Compound & Symmetry & Case & observed & Theory & Mean atomic volume [Å3/atom] \\
\hline
As2 Ga4 P1 Sb1 & P$\bar{4}$m2 & - & - & DFT-LDA & 23.0 \\
gallium selenide (Ga$_{2}$Se$_{3}$) & I4$_{1}$md & +1.2% (001) biaxial strain & unstrained Ga2Se3 (Cc): volume 24.56 Å³/atom (diffraction) & hybrid DFT (HSE06) & 29.0 \\
Mg1 Se3 Te1 Zn3 & P3m1 & +1% (11$\bar{2}$0) biaxial strain & - & hybrid DFT (HSE06) & 25.7 \\
Nb-Ru-Cu compound NbRu$_{2}$Cu & Fm$\bar{3}$m & - & - & DFT (r2SCAN) & 14.2 \\